Computed values

[PBEsol] Co3Al2Ge2 (Immm, no. 71), fixed Co3Ga2Ge2 cell: electronic density of states near the Fermi level (within about 0.2 eV) = 0.502 states/eV per atom
[rVV10] BaMnAs (P4/nmm, no. 129): length of lattice vector a = 3.979 Å, lattice constant c = 10.25 Å, mass density = 5.466 g/cc, mean nearest-neighbour distance = 2.728 Å
[r2SCAN] Ag2GaAlSe4 (I-42m): hole effective mass m_h* harmonically averaged over directions = 0.297 m_e
[PBEsol] TlInPBi (Cc, no. 9): cell volume per atom = 32.0 A^3/atom
[HSE06] LiScSeTe (P3m1, no. 156): calculated lowest direct bandgap = 2.383 eV
[r²SCAN+D3(BJ)-ATM] TiAlO3 (R-3, no. 148): cell volume per atom = 9.5 A^3/atom
[PET-MAD-S 1.6+D3(BJ) (machine-learned potential)] NaCaP (P-62m, no. 189): cell volume per atom = 22.0 A^3/atom
[HSEsol] AuS2 (Pa-3, no. 205): calculated band gap = 0.00 eV
[HSE06] Ti2VIr2CuGa2 (P-4m2, no. 115): calculated band gap = 0.00 eV
[optB86b-vdW] D022 NbPd3 (I4/mmm), -1% biaxial strain in the (110) plane: cell volume per atom = 15.1 A^3/atom [lab value: unstrained NbPd3 (I4/mmm): volume 15.01 Å³/atom (diffraction)]
[GW (G0W0 from HSE06)] MgHg4Se5 (I-4, no. 82): calculated lowest direct bandgap = 0.685 eV
[rigid-ion Morse (force field)] SnSiO4 (P2/c): modulus of rigidity (Hill average) = 76.61 GPa, VRH-averaged elastic modulus E = 190.4 GPa, VRH Poisson's ratio = 0.242, polycrystalline longitudinal elastic wave velocity v_l = 6.317 km s⁻¹, transverse sound velocity v_t of the polycrystalline aggregate = 3.683 km s⁻¹, Debye temperature (elastic) = 558.5 K
[PET-OMat-S (machine-learned potential)] Sr2NiAuP2 (P-6m2, no. 187): heat of formation = -0.85 eV/atom
[r2SCAN] CsRbSbF5 (Amm2, no. 38), ε_biax = -0.8% in the (100) plane: ε(0) = 7.2
[PBEsol] GaPTe2Se2 (P1, no. 1): CBM effective mass = 0.64 m_e
[r2SCAN] Hf2MnAu (P4/mmm, no. 123): lowest Γ-point phonon frequency excluding acoustic modes (imaginary reported as negative) = 86.33 1/cm